DFT results

[PBEsol+U+V (U and V by linear response)] O3-type CrKO2, element: Cr: Eg (PBEsol+U+V) = 4.44 eV
[PBEsol+U+V (U and V by linear response)] β-MnS in F-43m, element: Mn: Eg (PBEsol+U+V) = 3.04 eV
[PBEsol+U+V (U and V by linear response)] B2Mn2NiO6 in P21212, element: Mn: Eg (PBEsol+U+V) = 3.36 eV
[PBEsol+U+V (U and V by linear response)] F2MnO5P2 in C2: Eg (PBEsol+U+V) = 5.36 eV
[PBEsol+U+V (U and V by linear response)] Co2Mn3F10 in C2/m, element: Mn: Eg (PBEsol+U+V) = 3.51 eV
[PBEsol+U+V (U and V by linear response)] Ni2S4Sn in Cmmm, element: Ni: Eg (PBEsol+U+V) = 0.90 eV
[PBEsol+U+V (U and V by linear response)] Fe2S4V in Cc, element: Fe: Eg (PBEsol+U+V) = 0.69 eV
[PBEsol+U+V (U and V by linear response)] CoO4Re in Immm, element: Co: Eg (PBEsol+U+V) = 1.87 eV
[PBEsol+U+V (U and V by linear response)] As2CrO7 in P1, element: Cr: Eg (PBEsol+U+V) = 1.66 eV
[PBEsol+U+V (U and V by linear response)] AsFeNiO5 in C2/c, element: Ni: Eg (PBEsol+U+V) = 2.69 eV
[PBEsol+U+V (U and V by linear response)] Cu3La4MoO12 in R3m, element: Cu: Eg (PBEsol+U+V) = 2.24 eV
[PBEsol+U+V (U and V by linear response)] CoCs3F6 in I4/m, element: Co: Eg (PBEsol+U+V) = 3.53 eV
[PBEsol+U+V (U and V by linear response)] Ba2FeO6W in P4mm, element: Fe: Eg (PBEsol+U+V) = 2.89 eV
[PBEsol+U+V (U and V by linear response)] Ca2MnO6W in R3: Eg (PBEsol+U+V) = 3.60 eV
[PBEsol+U+V (U and V by linear response)] CoF4Rb in Cmcm, element: Co: Eg (PBEsol+U+V) = 3.62 eV
[PBEsol+U+V (U and V by linear response)] Rb3CoF6 in C2/m, element: Co: Eg (PBEsol+U+V) = 3.25 eV
[PBEsol+U+V (U and V by linear response)] F14Fe5 in C2, element: Fe: Eg (PBEsol+U+V) = 3.46 eV
[PBEsol+U+V (U and V by linear response)] AlMo2O6V in R32, element: Mo: Eg (PBEsol+U+V) = 2.96 eV
[PBEsol+U+V (U and V by linear response)] LiO5V4 in P-1, element: V: Eg (PBEsol+U+V) = 1.13 eV
[PBEsol+U+V (U and V by linear response)] BaFe(SO4)2 in C2/m, element: Fe: Eg (PBEsol+U+V) = 5.36 eV
[PBEsol+U+V (U and V by linear response)] BaC2MnO6 in R-3: Eg (PBEsol+U+V) = 4.40 eV
[PBEsol+U+V (U and V by linear response)] CoO4Te in P21/c, element: Co: Eg (PBEsol+U+V) = 1.24 eV [experiment: band gap = 2.42 eV (dirutile-type monoclinic, optical absorption spectroscopy)]